Computed values

[PET-OMat-S (machine-learned potential)] Mg2CdHgTe4 (Cm), -1% biaxial strain in the (010) plane: V/N = 35.1 Å^3/atom
[DFT (PBE)] Ni4AgCuSn2 (R-3m), +0.75% uniaxial strain along [0001]: V/N = 14.4 Å^3/atom
[DFT (PBEsol)] Na2NdBiSb (P4/nmm): V/N = 29.2 Å^3/atom
[DFT (PBE)] Sr2HfNbO6 (P4/mmm), +1.5% uniaxial strain along [001]: V/N = 13.9 Å^3/atom
[DFT (PBEsol)] Ba2BiTaO6 (Amm2): V/N = 16.6 Å^3/atom
[optB88-vdW] TaNbN2 (P-6m2), +1% uniaxial strain along [0001]: V/N = 11.0 Å^3/atom
[DFT (LDA)] α-Ga2O3 (R-3c), +0.75% uniaxial strain along [1-100]: V/N = 9.6 Å^3/atom [measured: unstrained Ga2O3 (C2/m): volume 10.44 Å³/atom (273 K, diffraction)]
[AM05] PbSnTe2 (R-3m): V/N = 32.5 Å^3/atom
[DFT (LDA)] ordered PbS0.5Te0.5 (Pm): V/N = 29.4 Å^3/atom
[DFT (r2SCAN)] K2AuYCl6 (Fm-3m): V/N = 29.9 Å^3/atom
[vdW-DF-cx] ordered Mg0.6Zn0.4O (R-3m): V/N = 9.7 Å^3/atom
[PBE+U] Gd3Rh3Al8 (Immm): V/N = 18.9 Å^3/atom
[PET-OMAD-S (machine-learned potential)] alpha-BeSO4, at 8 GPa: V/N = 9.8 Å^3/atom [measured: BeSO4 (I-4) at ambient pressure: volume 11.59 Å³/atom (diffraction)]
[DFT (PBEsol)] PtCoSi (Pm): V/N = 12.7 Å^3/atom
[MACE-MPA-0 (machine-learned potential)] Co4GeSi3 (R3), +1% uniaxial strain along [1-100]: V/N = 11.2 Å^3/atom
[DFT (PBE)] TiVO4 (Cmmm), +1% biaxial strain in the (001) plane: V/N = 10.5 Å^3/atom
[PBEsol+D3(BJ)] Rb4Si2GeCS2 (Cm), +1.6% uniaxial strain along [100]: V/N = 25.8 Å^3/atom
[PET-MAD-S 1.6 (machine-learned potential)] Pb2TiHfO6 (P4/mmm), at 4 GPa: V/N = 12.9 Å^3/atom
[PET-MAD-S 1.6+D3(BJ) (machine-learned potential)] BiIr2NbS8 (Pmn21): V/N = 20.5 Å^3/atom
[DFT (LDA)] Pt3PdGe2Si2 (Pm), at 4 GPa: V/N = 14.9 Å^3/atom
[DFT (PBEsol)] Pb2Sn2TeSSe2 (P4/mmm): V/N = 28.1 Å^3/atom
[PET-OMAD-S (machine-learned potential)] WGeSi (Cmcm), +1% biaxial strain in the (010) plane: V/N = 14.4 Å^3/atom
[DFT (PBE)] ordered Sc0.8In0.2N (C2/m): V/N = 11.8 Å^3/atom
[DFT (PBE)] Cd2SnMgSe4 (Pmm2): V/N = 33.8 Å^3/atom